{"formula": "Cs2LiP", "sg": "P63/mmc", "xc": "r2SCAN+rVV10", "formation energy from the elements [eV per atom]": -0.4}
{"formula": "B2 C2 Mg1", "sg": "Pnnm", "xc": "diffusion Monte Carlo on cohesion (with LDA's fixed nodes)", "DMC cohesive energy [eV per atom]": 5.97}
{"formula": "Co2 Ni2 P1", "sg": "P4/nmm", "xc": "r2SCAN", "ρ [g cm⁻³]": 7.87, "decomposition energy (negative if stable) [meV/atom]": 155, "cohesive energy of the solid [eV per atom]": 4.60, "DOS at E_F [per eV per atom]": 0.90}
{"formula": "In2Sn7", "sg": "R-3m", "case": "compare: mixture", "xc": "PBE against the same mixture", "formation energy from competing phases (GGA-PBE) [meV/atom]": 38}
{"formula": "Cr2 Mn1 O6", "sg": "Pnnm", "xc": "r2SCAN", "largest local moment [Bohr magnetons]": 2.36, "saturation magnetization [T]": 0.14, "absolute DOS spin polarization at E_F [%]": 100, "E(lowest non-FM order) − E(FM) [meV per magnetic atom]": -8}
{"formula": "CsNa3SiO4", "sg": "C2/c", "xc": "r2SCAN", "magnetic moment per atom [μB per atom]": 0.0}
{"formula": "Fe4 Ge3 Ni4 O16", "sg": "Pm", "xc": "r2SCAN", "computed direct band gap [eV]": 0.65}
{"formula": "Al5 Ce1 Ni2", "sg": "Immm", "xc": "PBE", "largest local moment [Bohr magnetons]": 0.59, "saturation magnetization [T]": 0.00, "absolute DOS spin polarization at E_F [%]": 0.0, "E(lowest non-FM order) − E(FM) [meV per magnetic atom]": -2}
{"formula": "Mg2TeS", "sg": "I-42d", "xc": "r2SCAN+rVV10", "cell volume per atom [Å^3/atom]": 27}
{"formula": "CrB-type NiB", "xc": "r2SCAN", "shear modulus [GPa]": 121, "Young's modulus of elasticity [GPa]": 317}
{"formula": "Li1 Lu5 O12 Ti2", "sg": "P-1", "xc": "r2SCANh", "ρ [g cm⁻³]": 8.53, "decomposition energy (negative if stable) [meV/atom]": 41}
{"formula": "F6 Mn1 Pt1", "sg": "R-3", "xc": "HSE06", "computed VBM–CBM gap [eV]": 3.0}
{"formula": "Li6GaSi", "sg": "R3m", "xc": "r2SCAN", "ρ [g cm⁻³]": 1.90, "decomposition energy (negative if stable) [meV/atom]": 50, "cohesive energy of the solid [eV per atom]": 2.34, "DOS at E_F [per eV per atom]": 0.25}
{"formula": "H1 O9 Sr2 V3", "sg": "P21/m", "xc": "r2SCAN+U", "computed VBM–CBM gap [eV]": 1.7}
{"formula": "Ag1 Fe3 Na2 O6", "sg": "R-3m", "xc": "r2SCAN+U", "remark": "the magnetic order is undecided", "largest local moment [Bohr magnetons]": 4.03, "saturation magnetization [T]": 0.00, "E(lowest non-FM order) − E(FM) [meV per magnetic atom]": -2}
{"formula": "Lu1 Ni1 Sn1", "sg": "Pnma", "xc": "PBE", "formation energy from the elements [eV per atom]": -0.6}
{"formula": "Bi2 Ge2 Po2 Te3", "sg": "P3m1", "xc": "r2SCAN+D4", "formation energy from the elements [eV per atom]": -0.1}
{"formula": "Ni4 Tl1 Y1", "sg": "F-43m", "xc": "r2SCAN", "magnetic moment per atom [μB per atom]": 0.0}
{"formula": "As2 O1 Ra1 Ti2", "sg": "P4/mmm", "xc": "r2SCAN", "magnetic moment per atom [μB per atom]": 0.0}
{"formula": "Cl6 Fr2 La1 Na1", "sg": "Fm-3m", "xc": "r2SCAN0", "magnetic moment per atom [μB per atom]": 0.0}
{"formula": "O4 Ta1 Tl1", "sg": "I41/a", "xc": "HSE06", "cell volume per atom [Å^3/atom]": 12}
{"formula": "Cs3 Ni1 O5 Te1", "sg": "P-1", "xc": "r2SCAN", "formation energy from the elements [eV per atom]": -1.5}
{"formula": "Pd2 Si1", "sg": "P-62m", "case": "compare: elements", "xc": "RPBE", "V_RPBE [Å^3/atom]": 14.73, "RPBE formation energy [eV per atom]": -0.660, "experimental value": "volume = 13.94 Å³/atom (diffraction), formation enthalpy = -240 kJ/mol (298 K)"}
{"formula": "Cs1 N3", "sg": "R-3m", "xc": "r2SCAN+rVV10", "ρ [g cm⁻³]": 2.70, "decomposition energy (negative if stable) [meV/atom]": 55, "cohesive energy of the solid [eV per atom]": 3.99, "experimental value": "Cs1 N3 (I4/mcm): density = 3.5 g/cm³ (approximate)"}